Simulation summary

LDA gives AlGaMn₂ (space group Pmmm, #47) (antiferromagnetic order between adjacent (100) planes) (remark: doubtful: it includes the strain energy of another functional's geometry) an E − E_FM (FM-initialized reference) of 205.4 meV per Mn atom.
PBE gives HfO₄Zr (space group P4̄m2, #115) (uniaxial ε_[110] = +1.6%, ε_⊥ = 0) a mean NN distance of 2.078 Å, a minimum first-shell distance around O of 2.073 Å and a distance from O to its farthest first-shell neighbor of 2.083 Å.
In the lab, unstrained RhTi (phase not stated) shows a band gap of 0 eV (a metal, no gap). PBEsol gives RhTi (space group P4/mmm, #123) (biaxially strained by -2% in the (110) plane) a computed band gap E_g of 0.0 eV.
PBEsol predicts that an atomically thin sheet of Te₂Ti has a lowest q = 0 optical phonon frequency ν_opt (minus sign if imaginary) of 94.54 cm⁻¹.
WC gives an atomically thin sheet of NbS₄Sn an electronic density of states near the Fermi level (within about 0.2 eV) of 0.483 states/eV per atom.
HSE06@PBE predicts that InNbO2Te2 (space group P21) (-1% uniaxial strain along [001]) has a computed minimum direct band gap of 1.157 eV.
PBE+D3(BJ) predicts that S₅SeSn₃ (space group P3m1, #156) (+3% uniaxial strain parallel to [0001]) has a mean transverse normal strain of -0.231 %.
RPBE gives ZrTa2MoSi8 (space group C222) (remark: doubtful: it includes the strain energy of another functional's geometry) a formation enthalpy of -0.4 eV atom⁻¹.
LDA+SOC gives Ga3P2As (space group P3m1) (+1.6% biaxial strain in the (0001) plane) a directionally averaged hole effective mass (harmonic mean) of 0.135 m₀.
HSE06 gives an atomically thin sheet of BiS₆Sb₃ a computed band gap E_g of 2.3 eV.
PBEsol predicts that TaTi (space group Cmmm, #65) has a volumetric mass density of 11.14 g/cm3, a mean NN distance of 2.802 Å, a lattice parameter a of 3.229 Å, a lattice constant b of 4.581 Å, a unit cell dimension c of 4.611 Å and a shortest distance between titanium and a neighbouring atom of 2.802 Å.
Experiment gives SnO2 (P42/mnm) a volume of 11.91 Å³/atom (diffraction). MACE-MPA-0 (machine-learned potential) predicts that SnO2 (space group P6422) has a mean atomic volume of 23 Å3/atom.
r2SCAN gives Cd₂MgTe₃ (space group P6₃mc, #186) a mean atomic volume of 35 Å3/atom.
PBE predicts that ClHf₂PSi₂ (space group P4mm, #99) (remark: without LO-TO splitting) has a top zone-centre optical mode of 322 cm⁻¹.
r2SCAN gives an atomically thin sheet of Sb₂Se₂Te (remark: doubtful) an E_vac − E_VBM of 5.1 eV.
LDA gives Cl₂Li₅PS₄ (space group Amm2, #38) (uniaxial ε_[010] = +1.5%, ε_⊥ = 0) a strain energy of 0.416 meV per atom and a σ_uniaxial (tensile > 0) of 0.851 GPa.
MACE-MPA-0 (machine-learned potential) gives Co₆Ge₅SiTi (space group P6mm, #183) a lowest q = 0 optical phonon frequency ν_opt (minus sign if imaginary) of -82.36 cm⁻¹.
In experiments on CdTe (F-43m), the highest zone-centre phonon is 141 cm⁻¹ (Raman scattering). PET-OMAD-S (machine-learned potential) predicts that CdTe (remark: without LO-TO splitting) has a top zone-centre optical mode of 143 cm⁻¹.
PBEsol predicts that AuNaSe (space group P4/nmm, #129) has a volumetric mass density of 7.902 g/cm3, a mean NN distance of 2.857 Å, a lattice parameter a of 4.155 Å, a unit cell dimension c of 7.277 Å and an avg. NN distance at the Au site (4 neighbors) of 2.791 Å.
WC gives an atomically thin sheet of Mo₃SSe₇W (in-plane strain: +2%, biaxial) an effective mass of electrons of 0.40 m₀.
PBEsol predicts that MnNiP (space group Pnma) has an electronic density of states near the Fermi level (within about 0.4 eV) of 0.584 states/eV per atom, a spin polarisation near the Fermi level of -46.34 % and a largest local magnetic moment (spin contribution) of 2.241 μB.
PW91 gives W3MoO12 (space group I4mm) (-1% biaxial strain in the (001) plane) (remark: doubtful: the gap is so narrow that the bands may be inverted) a directionally averaged hole effective mass (harmonic mean) of 1.594 m₀.
PBE gives B₂Cr₂Rh (space group Pnnm, #58) a formation enthalpy of -0.4 eV atom⁻¹.
PBE+D3(BJ) gives HfS₂Te₂W (space group P6̄m2, #187) (in the WReS₂Te₂ lattice) an electronic density of states near the Fermi level (within about 0.2 eV) of 0.453 states/eV per atom.
r²SCAN+D3(BJ) predicts that HS (space group P4₁2₁2, #92) has a G_H of 5.15 GPa, a polycrystalline Young's modulus (Hill) of 13.41 GPa, a C11 of 15.52 GPa, a C12 of 10.54 GPa and a C13 of 8.13 GPa.
r2SCAN predicts that Mg2BVO6 (space group R3) (remark: doubtful: it includes the strain energy of another functional's geometry) has a formation enthalpy of -2.7 eV atom⁻¹.
r2SCAN gives TiW (space group Pm3̄m, #221) (biaxially strained by +1% in the (001) plane) a lowest q = 0 optical phonon frequency ν_opt (minus sign if imaginary) of 241.6 cm⁻¹.
LDA predicts that CrO₂Pt (space group C2/m, #12) (remark: doubtful: it includes the strain energy of another functional's geometry) has a formation enthalpy of -1.6 eV atom⁻¹.
HSE06@PBE gives AgF₂H (space group R3̄m, #166) (in the NaHF₂ lattice) a computed minimum direct band gap of 3.377 eV.
r2SCAN gives K4MnCu3F12 (space group Cmmm) a largest local magnetic moment (spin contribution) of 4.400 μB.
PBEsol predicts that Hg₄SSe₃ (space group Pm, #6) has a volumetric mass density of 7.906 g/cm3, a mean NN distance of 2.604 Å, a lattice parameter a of 7.030 Å, a lattice constant b of 4.298 Å, a unit cell dimension c of 7.447 Å and an interaxial angle β in the conventional cell of 90.03 °.
rev-vdW-DF2 predicts that Bi₂O₂Te (space group R3m, #160) (at 8 GPa) has a computed band gap E_g of 0.2 eV.